* cubic WMoO6 [Fm-3m], biaxially strained by +2% in the (001) plane: PW91 average volume per atom 14.6 Å3/atom
* tetragonal PtHgPb4 [I422]: PET-OMat-S (machine-learned potential) average volume per atom 27.3 Å3/atom
* SrTaNO2 [Ama2]: PET-MAD-S 1.6 (machine-learned potential) average volume per atom 13.1 Å3/atom
* BiSbSTe2 [R3m], +1.2% biaxial strain in the (0001) plane: PBE+D3(BJ) average volume per atom 29.7 Å3/atom
* KLiBi2O6 [R32], -2% uniaxial strain along [1-100]: CHGNet 0.3.0+D3(BJ) (machine-learned potential) average volume per atom 13.7 Å3/atom
* B2PSb [R3m], at 8 GPa: PET-MAD-S 1.6 (machine-learned potential) average volume per atom 14.0 Å3/atom
* rhombohedral Ge3Si3N8 [R3]: PET-OMat-S (machine-learned potential) average volume per atom 10.7 Å3/atom
* trigonal MgZnSSe [P3m1]: GGA-PBEsol average volume per atom 22.5 Å3/atom
* γ-magnesium silver antimonide, biaxially strained by +2.4% in the (001) plane: MACE-MPA-0 (machine-learned potential) average volume per atom 24.1 Å3/atom; vs experiment: unstrained MgAgSb (I-4c2): volume = 22.27 Å³/atom (diffraction)
* Bi2RuFeO6 [C2/m]: GGA-PBEsol average volume per atom 12.2 Å3/atom
* Sn3C2Ge [I-4m2], +1% uniaxial strain along [110]: GGA-PBEsol average volume per atom 19.6 Å3/atom
* W3GeSi5 [Cm]: PET-OMat-S (machine-learned potential) average volume per atom 14.0 Å3/atom
* monoclinic NaLiTaNbO6 [C2], -1% [001] uniaxial strain: PET-OMAD-S (machine-learned potential) average volume per atom 12.8 Å3/atom
* CLYC (CLYC), +1% [110] uniaxial strain: GGA-PBEsol average volume per atom 27.9 Å3/atom; vs experiment: unstrained Cs2LiYCl6 (Fm-3m): volume = 28.82 Å³/atom (diffraction)
* orthorhombic NbMoN2 [Pmm2], biaxially strained by -1.2% in the (001) plane: GGA-PBEsol average volume per atom 10.0 Å3/atom
* monoclinic Ag2CuSn [Pm], +0.8% [010] uniaxial strain: GGA-PBE average volume per atom 17.9 Å3/atom